Computed values

Formula, Space group, Case, measured, Functional, Remark, Result
Nb2W3Mo2, "R3m, #160", "neutral W antisite on the Mo site (W_{Mo}) (next to 4 Nb and 4 W), 28 atoms per supercell, pure elements as reference", -, r2SCAN meta-GGA, doubtful: it includes the strain energy of another functional's geometry, defect formation energy 0.1 eV
Ba2SrTi3O9, "Pm, #6", "N on the O site (N_{O}) (site 1 of 9), with 11.1% nitrogen", -, DFT (PBE), -, net magnetic moment of the simulation cell (spin only) 1 μB
LiRuGa2, "Fm-3m, #225", "Zn on the Li site (Zn_{Li}), 1 of 8 replaced", -, DFT (PBE), -, substitution energy E_sub 1.2 eV
Ta2NbN3, "P-6, #174", "Ti on the Nb site (Ti_{Nb}), with 16.7% titanium", -, DFT (PBEsol), -, lattice parameter a 5.178 Å; unit-cell parameter c 2.889 Å; mean distance between the dopant and its 6 nearest neighbours 2.144 Å; change in cell volume per atom -0.596 %
Sn3Se3S2O, -, isolated sheet, -, DFT (PBE), doubtful, E_vac − E_CBM 5.3 eV
CoWP(001) slab, "Pnma, #62", 13.5-Å-thick slab, -, DFT (PBE), -, D(E) averaged from about 0.2 eV below to about 0.2 eV above EF 0.676 states/eV per atom
wurtzite ZnS, P63mc, "(10-10) surface, 13.1 Å film", -, r2SCAN meta-GGA, doubtful: it includes the strain energy of another functional's geometry, surface energy per unit area 0.5 J/m²
Ti3CN2, I4/mmm, "(001) surface, 12.7 Å film", -, DFT (PBEsol), -, surface energy per unit area 1.3 J/m²
Si3GeC2, Cc, "(010) surface, 5.0 Å film", -, PET-OMat-S (machine-learned potential), -, surface energy per unit area 1.3 J/m²
ZrCo6Si6, P6/mmm, -, -, PET-OMat-S (machine-learned potential), -, incompressibility 202 GPa
MoZn7, "Fm-3m, #225", "neutral Mo vacancy (V_{Mo}), 32 atoms/cell", -, DFT (PBEsol), -, D(E) averaged from about 0.4 eV below to about 0.4 eV above EF 0.415 states/eV per atom
Bi2Te2Se, R-3m, "sheet, 2 layers", -, DFT-LDA, -, ionization energy 5.3 eV
CsLiSO4, "P63, #173", "neutral O vacancy (V_{O}) (5-fold site), 28 atoms/cell", -, PBE0@PBE, -, computed width of the largest electronic gap close to EF 5.905 eV; computed energy gap between occupied and unoccupied states 5.905 eV
TaNb2VO8, "C222, #21", -, -, DFT (PBEsol), -, net magnetic moment μ 0.2 Bohr magnetons per atom
Ga5AlAs6, "P3m1, #156", "neutral Ga antisite on the As site (Ga_{As}) (site 2 of 6), 36 atoms per supercell, pure elements as reference", -, DFT (PBE), doubtful, defect formation energy 2.1 eV
orthorhombic PtGe, -, -, volume 16.14 Å³/atom (diffraction), DFT (PBE), -, cell volume per atom 17 A^3/atom